With r2SCAN, we obtain for the (100) facet of Pt5W (Cmmm) (5.8 Å thick film) a surface energy of 2.4 J/m².

With r2SCAN, we obtain for the (100) facet of Cu2O (Cmcm) (11.0 Å thick film) an ionization potential of 5.3 eV. As measured, Cu2O (Pn-3m) has an ionisation energy of 5.4 eV.

Calculations on the (100) facet of ZnHg2Cd2Se5 (I-4m2) (4.2 Å thick film) with HSE06 yield a theoretical band gap of 2.2 eV.

With HSE06, we obtain for a neutral N vacancy (site 4 of 4) in Ta6NbN7 (Amm2) (28-atom cell, from the pure elements) (remark: doubtful: it includes the strain energy of another functional's geometry) a formation energy of 5.1 eV.

With r²SCAN+rVV10, we obtain for a sheet of ordered GeS0.25Se0.75 (P21/m) (thickness 1 layer) (remark: doubtful: it relaxed to a cell whose proportions differ from the given one's by over 8%) an ionization potential of 5.1 eV.

Calculations on tI32-BaGe3 with WC yield a theoretical band gap of 0.0 eV. Experimentally, it has a band gap of 0 eV (a metal, no gap).

With PBEsol, we obtain for a neutral S vacancy (V_S) (site 1 of 5) in Zn6Hg2S5Se3 (R3m) (48-atom supercell, referenced to the pure elements) a formation energy of 0.9 eV.

Calculations on In2Ba3Sb4 (C2/m) with PBEsol yield a volume of 35 Å³ per atom.